Task: estimate the DD-r2SCANH result for monoclinic C₁₆H₁₂Te₂ (space group P2₁/c).
Answer: calculated smallest valence-to-conduction band gap at the same k-point 2.514 eV

Task: estimate the PBEsol+U result for stannite-type ZnCu₂SiTe₄ (biaxially strained by +2.4% in the (001) plane, cell otherwise fixed).
Answer: calculated smallest valence-to-conduction band gap at the same k-point 0.344 eV
In the lab, unstrained ZnCu2SiTe4 (tetragonal, I-42m) shows a band gap of 1.47 eV.

Task: estimate the PBE0 result for monoclinic Sn₃SiS₄Se₄ (space group P2/m) (biaxially strained by +1.5% in the (100) plane, cell otherwise fixed).
Answer: calculated smallest valence-to-conduction band gap at the same k-point 2.328 eV

Q: What does r2SCAN-L give for rhombohedral PbCaLi₂Cl₆ (space group R3)?
A: The calculated smallest valence-to-conduction band gap at the same k-point is 4.466 eV.

Q: What does HSE06 give for rhombohedral CdNaF₃ (space group R3c) (under uniaxial strain of +2% in the [112̄0] direction, other dimensions fixed)?
A: The calculated smallest valence-to-conduction band gap at the same k-point is 5.472 eV, the median photon energy of the optical transitions is 14.86 eV, the strain energy is 1.145 meV/atom and the uniaxial stress (tension positive) is 1.692 GPa.

Task: estimate the evGW0@r2SCAN result for orthorhombic VTlF₈ (space group Amm2) (under uniaxial strain of +2% in the [001] direction, other dimensions fixed).
Answer: calculated smallest valence-to-conduction band gap at the same k-point 5.632 eV

Q: What does DD-RSH-CAM give for CsPbBr3 (space group P4/mbm) (-1.2% biaxial strain in the (001) plane)?
A: The calculated smallest valence-to-conduction band gap at the same k-point is 3.131 eV.

Task: estimate the PBEsol result for orthorhombic MgK₂I₄ (space group Cmmm).
Answer: calculated smallest valence-to-conduction band gap at the same k-point 3.249 eV

Task: estimate the r²SCAN result for beta-MoMgO₄ (ε_biax = -1.5% in the (001) plane).
Answer: calculated smallest valence-to-conduction band gap at the same k-point 4.013 eV
Experiment gives unstrained MoMgO4 (C2/m) a band gap of 4.97 eV (single crystal, optical absorption edge).

Q: What does evGW0@r2SCAN give for orthorhombic InAg₂F₅ (space group Cmcm)?
A: The calculated smallest valence-to-conduction band gap at the same k-point is 4.410 eV.

Task: estimate the r2SCAN+D3(BJ) result for tetragonal BNH₂ (space group P4₃2₁2) (pressurized to 2 GPa).
Answer: calculated smallest valence-to-conduction band gap at the same k-point 5.617 eV

Q: What does mBJ give for monoclinic MoZn₂O₄ (space group C2/c)?
A: The calculated smallest valence-to-conduction band gap at the same k-point is 0.703 eV.

Q: What does HSE06+D3 give for tetragonal CSe₂ (space group P4₂/mnm) (pressurized to 3 GPa)?
A: The calculated smallest valence-to-conduction band gap at the same k-point is 2.420 eV.

Q: What does PBE0 give for ilmenite-type NbLiO₃ (+5.4% [11̄00]/[0001] shear strain)?
A: The calculated smallest valence-to-conduction band gap at the same k-point is 6.342 eV.
In the lab, unstrained NbLiO3 (R3c) shows a smallest direct gap of 3.8 eV (single crystal, optical absorption).

Task: estimate the HSE06 result for monoclinic GaAlO₃ (space group C2/c) (biaxially strained by +1.6% in the (001) plane, cell otherwise fixed).
Answer: calculated smallest valence-to-conduction band gap at the same k-point 4.804 eV
Measurements on GaAlO3 (alloy, R-3c) find a band gap of 6.45 eV (film, XPS energy-loss onset).

Q: What does GW (G₀W₀@r2SCAN) give for monoclinic Pb₄H₈N₂S₂ (space group C2/c)?
A: The calculated smallest valence-to-conduction band gap at the same k-point is 2.866 eV.

Q: What does HSE06+D3 give for Kr (space group Fm-3m) (+2% biaxial strain in the (111) plane)?
A: The calculated smallest valence-to-conduction band gap at the same k-point is 8.617 eV and the directional harmonic mean hole mass ⟨1/mh*⟩⁻¹ is 2.872 m_0.
In the lab, unstrained Kr (solid, Fm-3m) shows a band gap of 11.7 eV (20 K, optical absorption).

Task: estimate the HSE06 result for monoclinic SnPb₃Te₄ (space group C2/m) (ε_biax = +0.5% in the (001) plane).
Answer: calculated smallest valence-to-conduction band gap at the same k-point 0.921 eV

Task: estimate the HSE06 result for triclinic ZnMg₄SSe₄ (space group P1) (-3% strain applied along the [001] axis).
Answer: calculated smallest valence-to-conduction band gap at the same k-point 3.422 eV, directional harmonic mean hole mass ⟨1/mh*⟩⁻¹ 0.552 m_0, strain energy 3.923 meV/atom and uniaxial stress (tension positive) -1.585 GPa

Task: estimate the vdW-DF result for C2H6Cd (space group P21/c) (at 1 GPa).
Answer: calculated smallest valence-to-conduction band gap at the same k-point 4.174 eV

Q: What does HSE06 give for chalcopyrite CdSiAs₂ (space group I4̄2d) (pressurized to 1 GPa)?
A: The calculated smallest valence-to-conduction band gap at the same k-point is 1.583 eV.
Experimentally, CdSiAs2 (I-42d) at ambient pressure has a band gap of 1.6 eV.

Q: What does HSE06 give for rhombohedral C₁₃P₂ (space group R3̄m)?
A: The calculated smallest valence-to-conduction band gap at the same k-point is 3.344 eV.

Q: What does M06-SX give for rhombohedral CdBaS₂O₈ (space group R3̄)?
A: The calculated smallest valence-to-conduction band gap at the same k-point is 7.279 eV.

Task: estimate the HSE06 result for YRhH6 (space group R-3m).
Answer: calculated smallest valence-to-conduction band gap at the same k-point 2.972 eV

Task: estimate the r²SCAN result for rhombohedral PbInTlCaI₆ (space group R3).
Answer: calculated smallest valence-to-conduction band gap at the same k-point 2.949 eV

Q: What does r²SCAN give for C40 WSi₂ (+2% strain applied along the [0001] axis)?
A: The calculated smallest valence-to-conduction band gap at the same k-point is 0.791 eV.

Task: estimate the r²SCAN result for trigonal Al₅InPSb₅ (space group P3m1) (remark: doubtful: the gap is so narrow that the bands may be crossed or inverted).
Answer: calculated smallest valence-to-conduction band gap at the same k-point 0.134 eV

Q: What does PBEsol give for cubic K₃SeF (space group Pm3̄m) (keeping the K₃TeF lattice)?
A: The calculated smallest valence-to-conduction band gap at the same k-point is 1.965 eV.

Task: estimate the HSE06 result for Ca2HgC3N6 (space group C2/m).
Answer: calculated smallest valence-to-conduction band gap at the same k-point 3.017 eV

Q: What does HSE06 give for MgGa2Te4 (space group I422) (at 4 GPa) (remark: doubtful)?
A: The calculated smallest valence-to-conduction band gap at the same k-point is 0.203 eV.

Task: estimate the MS2 result for zircon-type YbAsO₄ (under uniaxial strain of +3% in the [001] direction, other dimensions fixed) (remark: 4f levels left out).
Answer: calculated smallest valence-to-conduction band gap at the same k-point 4.129 eV

Q: What does HSE06+D3(BJ) give for orthorhombic C₆H₂Br₂N₂O (space group P2₁2₁2₁) (pressurized to 4 GPa)?
A: The calculated smallest valence-to-conduction band gap at the same k-point is 2.568 eV and the directional harmonic mean hole mass ⟨1/mh*⟩⁻¹ is 4.996 m_0.